Task: estimate the SG4 result for Li7Nb12O24 [P-1].
Answer: cell volume per atom 10.8 Å³/atom

Task: estimate the DFT-r2SCAN result for CsRbPtH4 [I-4m2] (-1% uniaxial strain along [100]).
Answer: energy difference ΔE with respect to the unstrained lattice 0.078 meV per atom and uniaxial stress (tension positive) -0.109 GPa

Q: What does GFN1-xTB (tight binding) give for AlB3NP3 [Pm]?
A: The calculated band gap is 0.00 eV.

As measured, unstrained InS (orthorhombic, Pnnm) has a smallest direct gap of 2.58 eV (single crystal, 10 K, optical absorption).
Q: What does DD-r2SCANH give for InS (indium monosulfide) [Pnnm, #58] (+3% [010]/[001] shear strain)?
A: The calculated minimum direct band gap is 2.710 eV.

Q: What does rev-vdW-DF2 give for Nb2CS2 [R-3m, #166]?
A: The mean density of states in a window of roughly ±0.2 eV centred on E_F is 0.316 states/eV per atom.

Task: estimate the B3LYP result for Lu2TaNbN4O2 [Pm].
Answer: calculated minimum direct band gap 4.005 eV

Q: What does evGW0@r2SCAN give for HfSi3C4 [Amm2, #38] (Imm2 site ordering, fraction of unlike pairs = 42%)?
A: The median photon energy of the optical transitions is 6.293 eV.

Q: What does MACE-MPA-0 (machine-learned potential) give for Ca2Ag8BiSb [P-4m2, #115] (remark: without LO-TO splitting)?
A: The top zone-centre optical mode is 171 cm-1.